| compound | symmetry | case | measured | functional | remark | result |
|---|---|---|---|---|---|---|
| PtNiSi2 | Pmc21 | - | - | DFT-PBE | - | longest Pt bond length in the first coordination shell 2.823 Å |
| rock salt vanadium monoxide | - | - | volume 8.57 Å³/atom (diffraction) | DFT (LDA) | not the ground state; doubtful | mean atomic volume 8.6 A^3/atom |
| Mo4S5Se3 | P3m1, No. 156 | +1% biaxial strain in the (0001) plane | - | r²SCAN+D3(BJ) | - | calculated band gap Eg 0.28 eV |
| cubic perovskite potassium niobate | - | -2.25% biaxial strain in the (110) plane | - | DFT-PBEsol | - | calculated minimum direct energy gap 2.027 eV |
| SnS | - | sheet, -1.5% biaxial strain in its plane | - | DFT (LDA) | - | electron affinity (EA) 3.52 eV |
| 3R-WS2 | R3m | -2% biaxial strain in the (10-10) plane | unstrained WS2 (3R, R3m): optical gap 2.07 eV | SCAN | - | calculated band gap Eg 0.92 eV |
| BiSb3Te6 | - | sheet | - | DFT-PBE | - | E_f -0.14 eV atom⁻¹ |
| BaPbCu4O4 | I-4m2, No. 119 | - | - | MACE-MPA-0+D3(BJ) (machine-learned potential) | - | E_f -1.06 eV atom⁻¹ |
| MoRuN2 | P3m1, No. 156 | at 20 GPa | - | revPBE | - | density of states N(E) averaged over approximately EF ± 0.2 eV 0.672 states/eV per atom |
| Ge7Si3 | R3m, No. 160 | - | - | PET-OMat-S (machine-learned potential) | - | B0 65 GPa |
| Fe5CoPtNi | P4/mmm | -1.6% uniaxial strain along [010] | - | DFT-PBEsol | - | net magnetic moment μ 1.91 μB per atom |
| In2PN | P-4m2 | - | - | PBEsol+D3(BJ)-ATM | - | lowest zone-center optical phonon frequency (negative if imaginary) 83.41 cm⁻¹ |
| InAlN2 | P3m1, No. 156 | -0.5% biaxial strain in the (0001) plane | - | DFT-PBEsol | doubtful | ⟨ε∞⟩ 6.361 |
| HfNbSi2O8 | P2, No. 3 | -3.6% uniaxial strain along [100], other dimensions held | - | DFT-PBE | - | average distance from each atom to its closest neighbor 1.824 Å; shortest Hf–neighbor distance in the first coordination shell 2.040 Å; longest Hf bond length in the first coordination shell 2.091 Å |
| Ge2BiGaTe5 | R3m | - | - | PET-MAD-S 1.6 (machine-learned potential) | doubtful: it includes the strain energy of another functional's geometry | E_f -0.15 eV atom⁻¹ |
| NaCrN2 | I-42d, No. 122 | +1.6% biaxial strain in the (001) plane, other dimensions held | - | AM05 | - | calculated band gap Eg 0.00 eV |